Calculated properties

GGA-PBEsol predicts that a Si<sub>Ga</sub> center (site 3 of 4) in Ga<sub>2</sub>AlAsSb<sub>2</sub> in Pm, #6 (1-in-8 replacement) (remark: doubtful) has a substitutional energy of 1.07 eV.
PET-OMat-S (machine-learned potential) gives MnFe<sub>2</sub>CoNi<sub>2</sub> in P4mm, #99 a C<sub>44</sub> of 133.0 GPa, a Voigt-Reuss-Hill Poisson ratio ν<sub>VRH</sub> of 0.218, a polycrystalline longitudinal sound velocity of 5.478 km/s, a polycrystalline shear wave velocity of 3.288 km/s and a Debye temperature from elastic constants of 486.9 K.
r2SCAN+D3(BJ) predicts that a sheet of Hf2ZrTaSe8 in Pm (1 layer) (remark: doubtful) has a work function of 5.09 eV.
r²SCAN predicts that a neutral Al-on-Sr antisite in SrAlSiN3 in P21 (48-atom cell, from the pure elements) has an E<sub>f</sub> of 2.51 eV.
GGA-PBEsol gives a Sn<sub>Cr</sub> center (12-fold site) in LaCrOSe<sub>2</sub> in C2/m, #12 (1-in-6 replacement) a substitutional energy of 1.18 eV.
r²SCAN predicts that LaIrAl<sub>6</sub> in P4/mmm, #123 has a cell parameter a of 4.290 angstrom and a c of 8.426 angstrom.
optB88-vdW predicts that SrPd<sub>2</sub>Ge<sub>2</sub>(100) surface in I4/mmm, #139 (slab thickness = 8.7 Å) (remark: doubtful: it includes the strain energy of another functional's geometry) has a surface energy σ of 1.00 J/m2.
r2SCAN+D3(BJ) predicts that a neutral V<sub>O</sub> center (5-fold site) in NaSr<sub>2</sub>Ta<sub>3</sub>O<sub>9</sub> in P-3m1, #164 (calculated in a cell of 30 atoms) has a N(E) within ~0.4 eV of E<sub>F</sub> of 0.268 states/eV per atom.
HSE predicts that CoPtCu<sub>4</sub> in P-3m1, #164 has a magnetic moment per atom of 0.33 Bohr magnetons per atom.
r2SCAN+SOC gives Ta<sub>2</sub>Mo<sub>3</sub>(110) surface in P4/mmm, #123 (slab thickness = 9.0 Å) a calculated bandgap of 0.00 eV.
r²SCAN predicts that Mg<sub>3</sub>Y<sub>2</sub>Sc in P4/mmm, #123 has a cell parameter a of 3.734 angstrom, a c of 11.28 angstrom, a mass per unit volume of 3.122 g/cc, a mean nearest-neighbor separation of 3.212 angstrom and a shortest interatomic distance of 3.142 angstrom.
r²SCAN predicts that Y<sub>7</sub>Pt<sub>2</sub>Se<sub>2</sub> in Imm2, #44 has a N(E) within ~0.4 eV of E<sub>F</sub> of 0.747 states/eV per atom.
HSE gives YGaCu<sub>2</sub>O<sub>4</sub> in Imm2, #44 a calculated bandgap of 2.55 eV.
r²SCAN predicts that TiTa<sub>4</sub>Mo in P-1, #2 has a cell volume per atom of 17.4 Å^3/atom.
GGA-PBEsol gives a neutral V<sub>Mg</sub> center in MgZrRhCu in F-43m, #216 (32-atom supercell, referenced to the pure elements) an E<sub>f</sub> of 2.53 eV.
HSE predicts that ReO<sub>3</sub> in P6/mmm, #191 has a calculated bandgap of 0.00 eV. As measured, ReO3 (Pm-3m) has a band gap of 0 eV (a metal, no gap).
GGA-PBEsol predicts that a Sb<sub>Cd</sub> center (site 5 of 5) in Cd<sub>5</sub>Zn<sub>3</sub>S<sub>6</sub>Te<sub>2</sub> in R3m, #160 (1-in-15 replacement) (remark: doubtful) has a total magnetic moment per cell of 0.249 μB and a largest local spin magnetic moment μ<sub>spin</sub> of 0.058 μB.
HSE gives Ba<sub>3</sub>Zn<sub>4</sub>Ge<sub>2</sub>(110) surface in C2/m, #12 (slab thickness = 12.4 Å) (remark: doubtful: it includes the strain energy of another functional's geometry) a surface energy σ of 0.75 J/m2.
GGA-PBEsol gives a (110)-oriented film of Sc<sub>3</sub>Pd<sub>2</sub>Zn (thickness ≈ 9 Å) a N(E) within ~0.2 eV of E<sub>F</sub> of 0.792 states/eV per atom.
LDA predicts that Ag<sub>2</sub>TlAlS<sub>4</sub> in I-4, #82 has a K<sub>0</sub> of 70 GPa.
LDA gives a 2D slab of Pt<sub>4</sub>SSe<sub>4</sub>Te<sub>3</sub> in Pm, #6 (2-layer stack) (remark: doubtful) a work function of 4.75 eV.
EAM (force field) gives FeCo<sub>2</sub>Al<sub>3</sub>(110) surface in P4/mmm, #123 (slab thickness = 4.0 Å) a surface energy σ of 1.22 J/m2.
GGA-PBEsol gives a neutral Al vacancy (next to 8 Cu and 4 Ni) in NiCu5Al2 in P4/mmm (32-atom cell, from the pure elements) an E<sub>f</sub> of 2.77 eV.
HSE predicts that MgIn<sub>3</sub>Sn<sub>2</sub>(010) surface in Cmmm, #65 (slab thickness = 7.1 Å) (remark: doubtful: it includes the strain energy of another functional's geometry) has a surface energy σ of 0.34 J/m2.